First-principles data

r2SCAN run on LaPtGa4 in Cmcm, no spin finished: calculated band gap = 0.00 eV
r2SCAN run on F₂LiLuO in Pbcm finished: ρ = 6.81 g/cm³, cohesive energy of the solid = 5.82 eV/atom
HSE06 run on CsLa₄SSb₃Se in R3m finished: formation energy = -1.71 eV/atom
r2SCAN run on Eu₃Ga₂ in C2/c finished: V/N = 28.5 Å³/atom [experiment: volume = 30.24 Å³/atom (diffraction)]
r2SCAN+U run on NiO₆Rb₃ in P1 finished: V/N = 20.1 Å³/atom
r2SCAN+U run on libethenite-type Co₂HO₅P finished: total magnetic moment per atom = 0.00 μ_B/atom
r2SCAN+U run on FeNa₂O₆Te in R3 finished: total magnetic moment per atom = 0.20 μ_B/atom
r2SCAN run on B₆GdSc₂ in C2/m finished: V/N = 10.9 Å³/atom
r2SCAN+U run on MnCr2VO8 in Imm2 finished: total magnetic moment per atom = 0.67 μ_B/atom
HSE06 run on Be₂H₇La in R3̄ finished: calculated minimum vertical gap between the valence and conduction bands = 4.26 eV
PBE run on OSiZr in P4/nmm finished: bulk modulus = 172 GPa
PBE run on Cs2AuI in R-3m finished: calculated minimum vertical gap between the valence and conduction bands = 3.15 eV
r2SCAN with spin-orbit coupling, self-consistent run on Fe₃MnW₂ in P6₃/mmc finished: self-consistent r2SCAN magnetocrystalline anisotropy constant K = -19.48 MJ/m³, magnetocrystalline anisotropy energy (MAE) per magnetic atom from self-consistent r²SCAN calculations = -2.289 meV
r2SCAN run on Ba₅C₂Mn₆P₆ in Pm finished: ρ = 4.63 g/cm³, energy relative to competing phases = 63 meV per atom, cohesive energy of the solid = 4.26 eV/atom, total density of states (TDOS) at EF = 0.16 per eV per atom
BEEF-vdW run on GeLiSc₂ in Fm3̄m finished: total magnetic moment per atom = 0.00 μ_B/atom
PBE run on Cl₂Cu₂O in I4₁/amd finished: total magnetic moment per atom = 0.00 μ_B/atom
r2SCAN run on CaCu5-type LaNi₅ finished: bulk modulus = 147 GPa [experiment: bulk modulus = 137.4 GPa (ultrasound)]
r2SCAN+rVV10 run on Bi₂O₃ in Fd3̄m finished: formation energy = -1.30 eV/atom [experiment: Bi2O3 (P21/c): formation enthalpy = -573.9 kJ/mol]
r2SCAN+rVV10 run on Ag₂Cl₇Na₅ in I4/mmm finished: ρ = 3.22 g/cm³, energy relative to competing phases = 4 meV per atom, cohesive energy of the solid = 3.24 eV/atom
r2SCAN run on Na₂NbO₆Ru in R3̄ finished: V/N = 12.5 Å³/atom
r2SCAN+rVV10 run on Cr₅O₁₀Rb₃ in Cm finished: V/N = 13.5 Å³/atom
r2SCAN run on Al₅CoIr₄ in R3̄m finished: formation energy = -0.95 eV/atom
r2SCAN run on AgF₇Nb in P1 (remark: the magnetic order is undecided) finished: total magnetic moment per atom = 0.11 μ_B/atom
r2SCAN+rVV10 run on Ra₃S₅Ti in I4/mcm finished: formation energy = -2.15 eV/atom
LDA run on BeRu₂ in Fddd finished: total magnetic moment per atom = 0.00 μ_B/atom
r2SCAN run on CaCl₃Rb in Pm3̄m finished: formation energy = -2.57 eV/atom
HSE06 run on CuRb₂Sb in Cmcm finished: calculated minimum vertical gap between the valence and conduction bands = 1.75 eV, ρ = 4.00 g/cm³
r2SCAN+rVV10 run on cubic perovskite F₃HgRb in Pm3̄m finished: V/N = 18.4 Å³/atom [experiment: volume = 17.86 Å³/atom (diffraction)]
r2SCAN+rVV10 run on AuO₂Y in R3̄m finished: formation energy = -2.46 eV/atom
r2SCAN run on AgGaTe₂ in P4₁2₁2 finished: V/N = 32.4 Å³/atom [experiment: AgGaTe2 (I-42d): volume = 29.51 Å³/atom (diffraction)]
r2SCAN+U run on MnPd3O4 in P-43n finished: total magnetic moment per atom = 0.00 μ_B/atom
r2SCAN+rVV10 run on O₂PbTl₂ in Cmcm finished: ρ = 9.65 g/cm³, energy relative to competing phases = 15 meV per atom, cohesive energy of the solid = 3.60 eV/atom